First-principles data

r2SCAN run on Ti₆O in No. 163, biaxially strained by -1% in the (0001) plane finished: lattice constant a = 5.058 Å, lattice constant c = 9.515 Å, density = 4.776 g/cm³, mean distance to the nearest neighbour = 2.085 Å, shortest distance from O to its first shell of neighbours = 2.085 Å, longest distance from O to its first shell of neighbours = 2.085 Å; vs measured: unstrained Ti6O (P-31c): a = 5.14, c = 9.48 Å (diffraction)
r2SCAN run on VCo2Si3 in R3m, +1% uniaxial strain along [0001] finished: lattice constant a = 3.733 Å, lattice constant c = 19.25 Å, density = 5.425 g/cm³, mean distance to the nearest neighbour = 2.308 Å, shortest distance from Si to its first shell of neighbours = 2.308 Å, longest distance from Si to its first shell of neighbours = 2.750 Å
HSE06 run on SrMg₂Ti₂O₇ in No. 8 finished: lattice constant a = 5.668 Å, lattice constant b = 16.53 Å, lattice constant c = 3.948 Å, density = 4.305 g/cm³, mean distance to the nearest neighbour = 1.970 Å
HSE06 run on ZnInGaSe₃Te in No. 1 finished: lattice constant a = 5.888 Å, lattice constant b = 5.884 Å, lattice constant c = 6.903 Å, density = 5.221 g/cm³, mean distance to the nearest neighbour = 2.488 Å, shortest distance from Se to its first shell of neighbours = 2.425 Å